DFT results

[GFN1-xTB (tight binding)] Al₂PAs (P-4m2), shear strain of +4.5% between the [100] and [001] directions: elastic strain energy = 5.891 meV atom⁻¹, shear stress σ_s = 1.952 GPa
[PBEsol] WTa (P21/m): mass per unit volume = 18.32 g/cc, mean NN distance = 2.754 Å, a-axis lattice constant = 2.794 Å, lattice parameter b = 4.531 Å, c lattice constant = 5.311 Å, conventional unit cell angle β = 100.5 degrees
[r²SCAN] InGaAsBi (Pmm2), on the lattice of InGaAsSb (remark: doubtful): N(E) within ~0.2 eV of E_F = 0.031 states/eV per atom
[LAK] CaZnGeBi₂ (P-6m2): N(E) within ~0.2 eV of E_F = 0.394 states/eV per atom
[PBEsol] Mn₃Fe₃Ga₂ (C2/m), +2.4% biaxial strain parallel to (010): largest Fe–ligand distance in the first coordination shell = 2.623 Å, strain perpendicular to the (010) plane = -4.030 %
[PBE] Sn₃SiGe₄ (P3m1): a-axis lattice constant = 4.277 Å, c lattice constant = 14.08 Å, mass per unit volume = 5.024 g/cc, mean NN distance = 2.586 Å, d_min(Sn–first shell) = 2.616 Å, largest Sn–ligand distance in the first coordination shell = 2.711 Å
[rSCAN] rock-salt titanium carbide (Fm-3m), under an applied pressure of 2.5 GPa: atomic volume = 10.0 Å³ per atom [observed: TiC (Fm-3m) at ambient pressure: volume = 10.13 Å³/atom (diffraction)]
[HSE06@PBE] CdZnS2 (F-43m): calculated energy band gap = 2.36 eV
[PBE] SnGe5Si2 (R3m), +0.75% biaxial strain in the (0001) plane: N(E) within ~0.2 eV of E_F = 0.047 states/eV per atom, elastic strain energy = 1.118 meV atom⁻¹, average in-plane stress (tensile positive) = 1.057 GPa
[r²SCAN] SrAl₂ZrO₆ (I-42m): mass per unit volume = 5.383 g/cc, mean NN distance = 1.979 Å, a-axis lattice constant = 5.203 Å, c lattice constant = 7.494 Å, average nearest-neighbor distance at the 4-coordinate Zr site = 2.130 Å
[PBE] LiPbTiH₆ (F-43m), -1% biaxial strain parallel to (001) (remark: doubtful): spin polarisation of the electronic states near the Fermi level = 56.95 %
[PBEsol] BiSbTe₃, nanosheet, in-plane ε_xx = ε_yy = +4.5%: conduction band minimum below the vacuum level = 5.06 eV
[PET-OMat-S (machine-learned potential)] CdCuO2 (P-4m2): bulk modulus = 107 GPa
[PBE] CuAu-ordered Ga₂PAs, -1% biaxial strain parallel to (100): elastic strain energy = 2.282 meV atom⁻¹, average in-plane stress (tensile positive) = -1.595 GPa
[PBE] Cr₁₂Fe₁₁C₆ (Fm-3m): atomic volume = 9.8 Å³ per atom
[r²SCAN] LaZn2Si2 (Imm2): N(E) within ~0.2 eV of E_F = 0.245 states/eV per atom
[PBEsol] K2NaAsCl6 (Fm-3m): calculated energy band gap = 3.02 eV
[PBEsol] Au2BiS3 (P21/c), on the lattice of Cu2BiS3: calculated E_g (direct) = 0.696 eV
[PBE] R8 germanium (R-3): N(E) within ~0.2 eV of E_F = 0.141 states/eV per atom
[PBE] PbSiCSn (R3m), using the GeSiCSn cell parameters: N(E) within ~0.2 eV of E_F = 0.310 states/eV per atom
[PBEsol] AuCuSn₂ (P-3m1), under uniaxial strain of +3% in the [0001] direction, other dimensions fixed: calculated energy band gap = 0.00 eV
[SevenNet-0 (machine-learned potential)] NbFe6Sn6 (P6/mmm): atomic volume = 16.8 Å³ per atom
[r2SCAN+rVV10] Ti2Ni (I4/mcm) (remark: doubtful: it includes the strain energy of another functional's geometry): formation energy from the elements = -0.26 eV per atom [observed: Ti2Ni (Fd-3m): formation enthalpy = -20 kcal/mol (298 K)]
[r²SCAN] carobbiite (potassium fluoride), +2.4% biaxial strain parallel to (001) (remark: without LO-TO splitting): highest-frequency Γ mode without LO–TO splitting = 214 cm^-1 [observed: unstrained KF (Fm-3m): highest zone-centre phonon = 185.8 cm⁻¹]